Crystal	Space group	System	experimental value	Method	Remark	Result
MoZrSe2Te2	Pm, No. 6	2D form, 2 layers	-	r2SCAN+rVV10	-	computed band gap 0.00 eV
PbIn(11-20)	R-3m, No. 166	14.0 Å film	-	DFT (PBE)	-	density of states within about 0.2 eV of the Fermi level 0.539 states/eV per atom
IrRu	P4/mmm, No. 123	-	-	DFT (PBE)	-	density 17.23 g/cm³; mean distance to the nearest neighbour 2.712 Å; mean distance from Ir to its 12 nearest neighbours 2.714 Å; mean distance from Ru to its 12 nearest neighbours 2.714 Å
Rh	-	(110)-cut slab, about 8 Å thick, with Fe for the outermost Rh	-	DFT (PBEsol)	-	net moment 1.20 μB/atom
Cd2GeSiO6	R3, No. 146	-	-	SevenNet-0 (machine-learned potential)	-	shear modulus (Hill average) 46.78 GPa; Young's modulus (Hill average) 127.2 GPa; elastic constant C11 286.1 GPa; elastic constant C12 136.8 GPa; elastic constant C13 85.28 GPa; elastic constant C33 210.1 GPa
6R-CaSi2	R-3m, No. 166	neutral silicon interstitial, 24-atom cell, Si-rich	-	DFT (PBEsol)	-	defect formation energy 1.87 eV
AlAg	P4/mmm	-	-	optB88-vdW	-	density of states within about 0.4 eV of the Fermi level 0.355 states/eV per atom; Drude plasma energy (mean over directions) 8.629 eV; Drude plasma energy (in the basal plane) 8.600 eV; Drude plasma energy (along c) 8.687 eV; resistivity times mean free path, ρλ (mean over directions) 7.773 10⁻¹⁶ Ω m²; resistivity times mean free path, ρλ (in the basal plane) 7.685 10⁻¹⁶ Ω m²
Ga3AsSb2(100)	I-4m2, No. 119	8.4 Å film	-	DFT (PBEsol)	-	mean distance to the nearest neighbour 2.544 Å; distance between the film's outermost nuclei 7.007 Å; shortest distance between two atoms 2.428 Å
CuCoSi4	R-3m, No. 166	neutral cobalt interstitial, 24-atom cell	-	DFT (PBE)	-	density of states within about 0.4 eV of the Fermi level 0.275 states/eV per atom
Nb2Hf4CN5	P-3m1, No. 164	-	-	rSCAN	-	energy of formation -1.60 eV/atom
Bi2O2Se(101)	I4/mmm, No. 139	11.2 Å film	-	DFT (PBE)	-	surface energy 0.36 J/m2
Ga2In2P3As	Pmm2, No. 25	neutral arsenic vacancy, 32-atom cell	-	DFT (PBE)	doubtful: the moment doesn't fit the electron count, so bands are partly filled on this k-mesh	net spin moment of the cell 0.831 μB; largest spin moment on one atom 0.066 μB
fluorite-type CoSi2	Fm-3m	-	-	DFT (PBEsol)	-	density of states within about 0.4 eV of the Fermi level 0.367 states/eV per atom
InAs	-	(110) film, about 13 Å thick, with Sb for the outermost As	-	DFT (PBEsol)	-	electron affinity 4.19 eV
Rb2Pd3Se4	Fddd	(010) surface, 8.3 Å film	-	DFT (PBEsol)	-	work function 4.41 eV
MnVB	Fmmm, No. 69	-	-	DFT (PBEsol)	-	net moment 0.13 μB/atom
MoWO6	Pm, No. 6	2D form, 2 layers	-	PBE0@PBE	doubtful	electron affinity 6.24 eV
In8Te4SeS3	-	2D form	-	PBE+D3(BJ)	doubtful: it includes the strain energy of another functional's geometry	energy of mixing from In2TeSe and In2TeS as such sheets -0.509 meV/atom
Sc2SeS2	-	2D form	-	DFT (PBE)	doubtful	electron affinity 5.12 eV
AlGa3InAs5	Cm, No. 8	neutral gallium interstitial, 30-atom cell, from the pure elements	-	DFT (r2SCAN)	doubtful: it includes the strain energy of another functional's geometry	defect formation energy 2.75 eV
chalcopyrite MgSiP2(110)	I-42d, No. 122	16.2 Å film	-	DFT (PBEsol)	-	surface energy 0.88 J/m2
GeSi2C2Sn	P3m1, No. 156	-	-	r2SCAN+SOC	doubtful: it includes the strain energy of another functional's geometry	energy of formation 0.44 eV/atom
Al4Ni3Co	P4/mmm, No. 123	substitutional platinum impurity at the nickel site (next to 8 Al and 6 Ni), under +1.5% of biaxial strain in the (001) plane, 8.33% Pt	-	DFT (PBEsol)	doubtful	net spin moment of the cell 1.158 μB
body-centered cubic Nb(110)	-	18.7 Å film	work function 4.63 eV ((110) face)	DFT (PBE)	-	work function 4.52 eV
TaNa2O3	C2/m, No. 12	-	-	DFT (r2SCAN)	-	lattice constant a 5.502 Å; lattice constant b 9.122 Å; lattice constant c 5.801 Å
PdPtS4	-	2D form	-	DFT (PBEsol)	-	ionization energy 6.28 eV
GeBi2Se2Te2	R3m	-	-	rev-vdW-DF2	-	lattice constant a 4.222 Å; lattice constant c 40.39 Å; density 7.221 g/cm³; mean distance to the nearest neighbour 2.952 Å; mean spacing of the layers 13.46 Å
Hf3TiSe8	-	sheet	-	DFT (PBE)	-	ionization energy 5.40 eV
Be2SiGeAs4	I-4, No. 82	-	-	DFT (PBE)	-	longitudinal speed of sound in a polycrystal 5.761 km/s; transverse speed of sound in a polycrystal 3.525 km/s; elastic Debye temperature 428.1 K
AlBN2	P3m1	(11-20) surface, 8.6 Å film	-	DFT (PBE)	-	electron affinity 2.40 eV
β-Ga2O3(100)	C2/m, No. 12	17.9 Å film	-	HSE06@PBE	-	ionization energy 8.39 eV
fcc Co(001)	-	15.7 Å film	Co (Fm-3m): mean surface energy 1.95 J/m² (solid at melting point)	MACE-MPA-0 (machine-learned potential)	-	surface energy 2.61 J/m2